First-principles data

rock-salt YAs (Fm-3m), at 3 GPa by DFT-r2SCAN -> density of states within about 0.2 eV of the Fermi level 0.083 states/eV per atom
TiWCN (R3m) by DFT-PBE -> density of states within about 0.2 eV of the Fermi level 0.338 states/eV per atom, mean Fermi velocity 6.164 10⁵ m/s
Ti₂SiGe (#187), (0001)-plane biaxial strain: -0.8% by optB88-vdW (remark: doubtful) -> density of states within about 0.2 eV of the Fermi level 0.436 states/eV per atom
SnZrTe₄, atomically thin sheet, +2.4% uniaxial strain along the shortest lattice vector by DFT-r2SCAN -> density of states within about 0.2 eV of the Fermi level 0.278 states/eV per atom
WZrHf₂N₄ (#10) by optB86b-vdW -> density of states within about 0.2 eV of the Fermi level 0.295 states/eV per atom
BiCuLi₂ (#225), at a pressure of 16 GPa by DFT (LDA) -> density of states within about 0.2 eV of the Fermi level 0.274 states/eV per atom, mean Fermi velocity 8.277 10⁵ m/s
CrTiSr₂O₆ (#123), (001)-plane biaxial strain: -0.75% by DFT-PBE -> density of states within about 0.2 eV of the Fermi level 0.307 states/eV per atom, spin polarisation near the Fermi level 99.54 %, largest spin moment on one atom 1.849 μB, energy relative to the unstrained cell 1.457 meV/atom, mean in-plane stress, positive in tension -2.588 GPa
TaScSb₂Cl₂ (#10), at a pressure of 8 GPa by revTPSS -> density of states within about 0.2 eV of the Fermi level 0.486 states/eV per atom
GaInNAs (#156) by DFT-PBE -> density of states within about 0.2 eV of the Fermi level 0.306 states/eV per atom
Hf₄C₃N (#166), (11-20)-plane biaxial strain: +2.4% by DFT-PBE -> density of states within about 0.2 eV of the Fermi level 0.152 states/eV per atom
L10 GaTi, (001)-plane biaxial strain: +1.6% by DFT-PBEsol -> density of states within about 0.2 eV of the Fermi level 0.718 states/eV per atom, mean Fermi velocity 4.164 10⁵ m/s, energy relative to the unstrained cell 4.796 meV/atom, mean in-plane stress, positive in tension 3.092 GPa
fcc Au by DFT-PBE -> density of states within about 0.2 eV of the Fermi level 0.293 states/eV per atom, mean Fermi velocity 13.28 10⁵ m/s, shear modulus (Hill average) 19.38 GPa, Young's modulus (Hill average) 55.55 GPa, elastic constant C11 153.4 GPa, elastic constant C12 130.9 GPa; vs measured: shear modulus 27 GPa, Young's modulus 78 GPa (isotropic), C11 186 GPa (single crystal, 298 K, adiabatic), C12 157 GPa (fcc, single crystal, 298 K)
HfZrN2 (P-6m2) by DFT (LDA) -> density of states within about 0.2 eV of the Fermi level 0.256 states/eV per atom
SnNbS₂Se₂ (#8) by r²SCAN+D3(BJ) -> density of states within about 0.2 eV of the Fermi level 0.412 states/eV per atom
NiFe (C2/m), +0.75% biaxial strain in the (100) plane by DFT-PBEsol -> density of states within about 0.2 eV of the Fermi level 0.869 states/eV per atom, mean Fermi velocity 3.039 10⁵ m/s, spin polarisation near the Fermi level -61.74 %, largest spin moment on one atom 2.670 μB; vs measured: unstrained NiFe (alloy, Fm-3m): ordered moment 2.6 μB (for Fe, neutron diffuse scattering)
fluorite-type Al2Cu (Fm-3m), at 5 GPa by DFT-r2SCAN -> density of states within about 0.2 eV of the Fermi level 0.264 states/eV per atom, mean Fermi velocity 11.92 10⁵ m/s
SnZnTi₄N₂ (#187) by MS2 -> density of states within about 0.2 eV of the Fermi level 0.517 states/eV per atom
Cu₃Co₅ (#42) by revPBE -> density of states within about 0.2 eV of the Fermi level 0.912 states/eV per atom, spin polarisation near the Fermi level -66.01 %, largest spin moment on one atom 1.684 μB
W₄TaCN₄ (#187), (0001)-plane biaxial strain: +2% by DFT-PBE (remark: doubtful: the k-mesh, or the interpolation on it, may be too coarse) -> density of states within about 0.2 eV of the Fermi level 0.405 states/eV per atom
CuPt₂ (#139) by r²SCAN+rVV10 -> density of states within about 0.2 eV of the Fermi level 1.125 states/eV per atom, mean Fermi velocity 3.727 10⁵ m/s
ZrTiSi2 (Pmn21), -3% uniaxial strain along [001] by PBE+rVV10L -> density of states within about 0.2 eV of the Fermi level 0.277 states/eV per atom
Ba2NbSnO6 (P4/mmm), +0.75% biaxial strain in the (001) plane by revPBE -> density of states within about 0.2 eV of the Fermi level 0.110 states/eV per atom
AgNi (#166), +1% uniaxial strain parallel to [0001] by MS2 (remark: doubtful) -> density of states within about 0.2 eV of the Fermi level 1.002 states/eV per atom
NiAs-type NiS, ε_biax = +2.4% in the (0001) plane, all other strains zero by DFT-r2SCAN -> density of states within about 0.2 eV of the Fermi level 0.662 states/eV per atom, mean Fermi velocity 3.453 10⁵ m/s, energy relative to the unstrained cell 14.38 meV/atom, mean in-plane stress, positive in tension 7.220 GPa
β-brass (CuZn) (Pm-3m) by DFT-PBEsol -> density of states within about 0.2 eV of the Fermi level 0.245 states/eV per atom, melting point 843.4 K; vs measured: melting point 1148 K
Pt₃Ru₇ (#38), +2.4% uniaxial strain parallel to [001] by DFT (LDA) -> density of states within about 0.2 eV of the Fermi level 1.032 states/eV per atom
AuPt₃ (#221), keeping the Fe₃Au lattice by DFT-PBEsol (remark: doubtful) -> density of states within about 0.2 eV of the Fermi level 0.870 states/eV per atom, longitudinal speed of sound in a polycrystal 5.813 km/s
CuCo (#156), (0001)-plane biaxial strain: -1.5% by DFT-PBE -> density of states within about 0.2 eV of the Fermi level 0.688 states/eV per atom, spin polarisation near the Fermi level -51.50 %, largest spin moment on one atom 1.621 μB, energy relative to the unstrained cell 6.633 meV/atom, mean in-plane stress, positive in tension -6.185 GPa
SrCa (Pmma) by DFT-PBE -> density of states within about 0.2 eV of the Fermi level 1.237 states/eV per atom, mean Fermi velocity 2.362 10⁵ m/s
Ni₂Pt₂GeSi₃ (#99), ε_biax = +2% in the (001) plane, all other strains zero by DFT-PBE -> density of states within about 0.2 eV of the Fermi level 0.286 states/eV per atom, energy relative to the unstrained cell 10.75 meV/atom, mean in-plane stress, positive in tension 5.866 GPa
Pd₄GeSi₃ (#6) by DFT-PBE -> density of states within about 0.2 eV of the Fermi level 0.245 states/eV per atom
Co₂Ag (#164) by DFT-r2SCAN -> density of states within about 0.2 eV of the Fermi level 0.576 states/eV per atom, mean Fermi velocity 4.690 10⁵ m/s, spin polarisation near the Fermi level -56.42 %, largest spin moment on one atom 1.918 μB